InBN2 (space group #8) (under an applied pressure of 12 GPa) was studied in rev-vdW-DF2, where its length of lattice vector a equals 13.47 angstrom, its lattice constant b equals 2.745 angstrom, its cell parameter along the c axis equals 8.128 angstrom, its theoretical density equals 6.364 g cm⁻³, its mean nearest-neighbour distance equals 1.698 angstrom and its mean radius of the first coordination shell around the indium site equals 2.331 angstrom.

Within SevenNet-0 (machine-learned potential), MgZn5O6 (space group #21) (ε_[001] = -1.5%, uniaxial) is found to have an atomic volume of 12.4 Å3/atom.

Mg3Zn2O5 (space group #166) (ε_[0001] = +3%, uniaxial) was studied in r2SCAN+D3(BJ), where its energy relative to the unstrained structure equals 8.370 meV per atom and its uniaxial normal stress (compression negative) equals 9.562 GPa.

Within bond-order (force field), Cd3SeTe2 (space group #156) (under an applied pressure of 4.5 GPa) is found to have an atomic volume of 28.7 Å3/atom.

Within DFT (LDA), VS2 (space group #164) (in the unit cell of HfS2) is found to have a softest optical mode frequency at q = 0 (negative if unstable) of -187.5 cm⁻¹.

Sr3Co2Se5Cl2 (space group #139) was studied in revTPSS (remark: doubtful: it includes the strain energy of another functional's geometry), where its ΔE_f equals -1.24 eV per atom.

A 2D form of ZrSnS4 (biaxial strain ε_∥ = -0.5%) was studied in DFT-PBE, where its electron affinity equals 6.29 eV.

Within PET-OMat-S (machine-learned potential), Ni2GeSi (space group #26) is found to have a softest optical mode frequency at q = 0 (negative if unstable) of 122.0 cm⁻¹.

Within DFT (LDA), MoAg (space group #65) (biaxially strained by -1.6% in the (001) plane) is found to have a N(E) within ~0.2 eV of E_F of 0.611 states/eV per atom, an average electron speed at the Fermi level of 5.933 10⁵ m/s, an energy relative to the unstrained structure of 10.65 meV per atom and a half-trace of the in-plane stress tensor (compression negative) of -7.143 GPa.

Within DFT-HSE06, CuPt-ordered InGaAs2 (space group #160) is found to have a computed E_g of 0.24 eV. Experimentally, Ga0.5In0.5As (alloy, F-43m) has a band gap of 0.72 eV (polycrystal, 300 K, direct, n = 5e16 to 2.5e18 cm-3, photoconductivity).

GeZrN2 (space group #123) was studied in PET-OMat-S (machine-learned potential), where its G_H equals 79.64 GPa, its VRH Young's modulus equals 208.1 GPa, its elastic stiffness coefficient c11 equals 307.2 GPa, its elastic stiffness coefficient c12 equals 115.8 GPa, its elastic stiffness coefficient c13 equals 105.2 GPa and its elastic stiffness coefficient c33 equals 346.2 GPa.

Within DFT-PBE, InSbTe3 (space group #71) is found to have a N(E) within ~0.2 eV of E_F of 0.399 states/eV per atom.

Zn2GaIn3O8 (space group #166) (biaxially strained by -1.2% in the (0001) plane) was studied in DFT-r2SCAN, where its out-of-plane strain normal to (0001) equals 0.962 %.

Within DFT-PBE, Li4MoFe3P4 (space group #38) (biaxially strained by -1% in the (100) plane) is found to have a net magnetization of 0.24 μB/atom.

half-Heusler ScNiBi was studied in DFT-PBEsol, where its atomic volume equals 19.5 Å3/atom.

Within DFT-PBE, MoP (space group #187) (biaxially strained by -2% in the (10-10) plane) is found to have a N(E) within ~0.2 eV of E_F of 0.413 states/eV per atom, an average electron speed at the Fermi level of 5.940 10⁵ m/s, an energy relative to the unstrained structure of 17.56 meV per atom and a half-trace of the in-plane stress tensor (compression negative) of -9.601 GPa.

tetragonal SrMoO4 was studied in MACE-MPA-0 (machine-learned potential), where its atomic volume equals 15.4 Å3/atom. Experimentally, it has a volume of 14.59 Å³/atom (diffraction).

KAlRu2O6 (space group #44) (biaxially strained by -1% in the (001) plane) was studied in WC (remark: doubtful: the average over energy may be far from the value at the Fermi level itself, and can even change the other way), where its N(E) within ~0.2 eV of E_F equals 0.601 states/eV per atom.

open-framework Si (Si24) was studied in SCC-DFTB (tight binding), where its G_H equals 49.57 GPa, its VRH Young's modulus equals 124.5 GPa, its ΔE relative to Ia-3 equals -73.62 meV per atom, its Poisson's ratio from the Hill-averaged bulk and shear moduli equals 0.256 and its Vickers hardness H_V from an empirical formula equals 7.485 GPa. When Si (Fd-3m) is measured, the shear modulus is 64 GPa (300 K), the Young's modulus is 161 GPa (polycrystal) and the Poisson's ratio is 0.279. When Si (cubic, Fd-3m) is measured, the Knoop hardness is 1150 kgf/mm² (298 K).

Within PET-MAD-S 1.6 (machine-learned potential), NbSiC2 (space group #156) (P3m1 site ordering, fraction of unlike pairs = 12%) is found to have an atomic volume of 12.2 Å3/atom.

Within DFT-PBEsol, PtNi3 (space group #47) (ε_[010] = +2.4%, uniaxial) is found to have an atomic volume of 11.8 Å3/atom.

Sr2ZrTiO6 (space group #87) was studied in optB88-vdW, where its computed E_g equals 2.73 eV.

Within PET-MAD-S 1.6 (machine-learned potential), Si2GeO6 (space group #5) (biaxially strained by -1.5% in the (001) plane) is found to have an atomic volume of 12.7 Å3/atom.

Within DFT (LDA), NaH (space group Fm-3m) is found to have an atomic volume of 12.9 Å3/atom. Experimentally, it has a volume of 14.53 Å³/atom (diffraction).